Simulation summary

Task: estimate the PBE+D3(BJ) result for Al1 B1 N2 [P$\bar{6}$m2, hexagonal].
Answer: volume per atom 12.2 Å^3/atom

Q: What does SCAN give for cubic GaSb (+3% (001) biaxial strain)?
A: The total energy per atom referenced to zero strain is 13.49 meV/atom and the average in-plane normal stress (+ tensile, − compressive) is 2.542 GPa.

Task: estimate the PET-OMat-S+D3(BJ) (machine-learned potential) result for B1 In3 N4 [Cmc2$_1$, orthorhombic].
Answer: bulk modulus B 150 GPa

Task: estimate the PBE+D3(BJ) result for O1 Pt1 S1 [R3m, rhombohedral] (in the NiSO lattice) (remark: without LO-TO splitting).
Answer: top zone-centre optical mode 514 cm⁻¹

Q: What does PBE give for Fe6 Si1 Zn1 [P2/m, monoclinic] (+0.8% uniaxial strain parallel to [100])?
A: The magnetic moment per atom is 1.67 μ_B/atom.

Q: What does MACE-MPA-0+D3(BJ) (machine-learned potential) give for As1 Ga3 P2 [Cc, monoclinic]?
A: The volume per atom is 21.1 Å^3/atom.

Task: estimate the r²SCAN result for Cr1 Fe4 Mg1 O8 [Imm2, orthorhombic].
Answer: magnetic moment per atom 0.26 μ_B/atom

Q: What does r²SCAN give for Ru2 Ta1 Ti1 [P4/mmm, tetragonal]?
A: The min. optical phonon freq. at Γ (imag. as negative) is 127.7 cm⁻¹.

Q: What does PBE+D3(BJ) give for Mo3 Re1 S8 [Pmm2, orthorhombic] (uniaxially strained by +1% along [001], zero transverse strain) (remark: doubtful: a control may not isolate what it is meant to, or may not be quite as described)?
A: The DOS within ~0.4 eV of E$_F$ is 0.241 states/eV per atom, the total energy per atom referenced to zero strain is 0.947 meV/atom and the uniaxial stress (+ tensile, − compressive) is 1.887 GPa.

Q: What does Stillinger-Weber (force field) give for Cd1 Se1 Te1 Zn1 [P3m1, trigonal]?
A: The volume per atom is 28.1 Å^3/atom.

Q: What does PBE give for Ag1 La1 O2 [R$\bar{3}$m, rhombohedral] (at 5 GPa)?
A: The calculated bandgap energy is 2.98 eV.

Q: What does PET-OMAD-S (machine-learned potential) give for ZrTi2N3 [P-3m1] (+1.5% uniaxial strain along [0001], other dimensions held)?
A: The total energy per atom referenced to zero strain is 2.736 meV/atom and the uniaxial stress (+ tensile, − compressive) is 5.763 GPa.

Q: What does LDA give for Sb1 Se2 Te2 V1 [P2/m, monoclinic]?
A: The magnetic moment per atom is 0.00 μ_B/atom.

Task: estimate the PET-MAD-S 1.6 (machine-learned potential) result for Nb1 O2 Se1 Sr1 [P4/mmm, tetragonal].
Answer: volume per atom 17.5 Å^3/atom

Q: What does r²SCAN give for As1 B5 P3 Sb1 [R3m, rhombohedral] (remark: doubtful: the gap is so narrow that the bands may be inverted)?
A: The directionally averaged hole effective mass (harmonic mean) is 0.293 m_e.

Q: What does PBE give for As1 Ga4 P1 Sb2 [Pm, monoclinic]?
A: The ΔH$_f$ is -0.24 eV atom⁻¹.

Task: estimate the PBE result for Cd1 Pb1 S2 [P$\bar{4}$m2, tetragonal] (in the CdHgS$_2$ lattice).
Answer: calculated E$_g$ (direct) 1.348 eV

Q: What does r²SCAN+D3(BJ) give for As1 In4 P3 [Cm, monoclinic] (remark: without LO-TO splitting)?
A: The top zone-centre optical mode is 336 cm⁻¹.

Task: estimate the PBE result for rock-salt RbCl.
Answer: calculated bandgap energy 4.74 eV
Experiment gives it a band gap of 8.5 eV (rock salt, mostly low-temperature values).

Q: What does PBE give for NbP [I41md] (+3% biaxial strain in the (001) plane)?
A: The unit-cell parameter a is 3.442 Å, the c-axis length is 11.14 Å, the mass density is 6.232 g/cm^3, the average distance from each atom to its closest neighbor is 2.556 Å, the smallest first-neighbour distance of phosphorus is 2.556 Å and the longest P–X distance (X = first-shell neighbor) is 2.594 Å.
In the lab, unstrained NbP (NbP type, room-temperature phase, I41md) shows a = 3.325, c = 11.38 Å. In the lab, unstrained NbP (tetragonal, I41md) shows a density of 6.5 g/cm³ (298 K).

Q: What does PBEsol+D3 give for Ga2AlAs3 [P3m1]?
A: The C$_{13}$ is 36.69 GPa, the C$_{33}$ is 144.9 GPa and the C$_{44}$ is 36.56 GPa.

Task: estimate the r²SCAN result for Y2Sc5InN8 [Cmmm] (+0.75% shear strain between [010] and [001]).
Answer: total energy per atom referenced to zero strain 0.320 meV/atom and shear component of the stress tensor 1.099 GPa

Q: What does PBEsol give for MgZn7S6Se2 [P3m1]?
A: The calculated bandgap energy is 1.53 eV.

Q: What does PBEsol give for S1 Zn1 [P6$_3$mc, hexagonal] (-0.8% (11$\bar{2}$0) biaxial strain)?
A: The unit-cell parameter a is 3.772 Å, the c-axis length is 49.12 Å, the mass density is 4.246 g/cm^3, the average distance from each atom to its closest neighbor is 2.310 Å, the smallest first-neighbour distance of zinc is 2.309 Å and the longest Zn–X distance (X = first-shell neighbor) is 2.317 Å.
Experiment gives unstrained S1 Zn1 (16-layer polytype, P63mc) a = 3.82, c = 50.08 Å (diffraction). Experiment gives unstrained S1 Zn1 (phase not stated) a density of 4.08 g/cm³ (CVD).

Q: What does PBEsol give for As3 Ga5 In1 P3 [P3m1, trigonal] (at 4.5 GPa)?
A: The calculated E$_g$ (direct) is 0.754 eV.

Q: What does PW91 give for GeMoN2F4 [Amm2] (remark: doubtful: it includes the strain energy of another functional's geometry)?
A: The ΔH$_f$ is -1.48 eV atom⁻¹.

Q: What does PBE give for Co1 Cu5 [P4/mmm, tetragonal]?
A: The DOS within ~0.2 eV of E$_F$ is 0.576 states/eV per atom, the degree of spin polarisation around E$_F$ is -47.93 % and the largest local spin magnetic moment μ$_{spin}$ is 1.653 Bohr magnetons.

Q: What does PBE+D3(BJ) give for Ga1 In1 S1 Se1 [P$\bar{6}$m2, hexagonal] (-2% uniaxial strain parallel to [1$\bar{1}$00])?
A: The min. optical phonon freq. at Γ (imag. as negative) is 17.42 cm⁻¹.

Task: estimate the PBE result for Al1 As5 Ga4 [I$\bar{4}$m2, tetragonal].
Answer: bulk modulus B 62 GPa

Task: estimate the HSE06@PBE result for an isolated sheet of Ge1 S1.
Answer: calculated E$_g$ (direct) 2.607 eV

Q: What does PBEsol give for Cu4VO4 [I-4]?
A: The DOS within ~0.2 eV of E$_F$ is 0.522 states/eV per atom.

Q: What does rev-vdW-DF2 give for ScGe2SbTe5 [P3m1]?
A: The ΔH$_f$ is -0.41 eV atom⁻¹.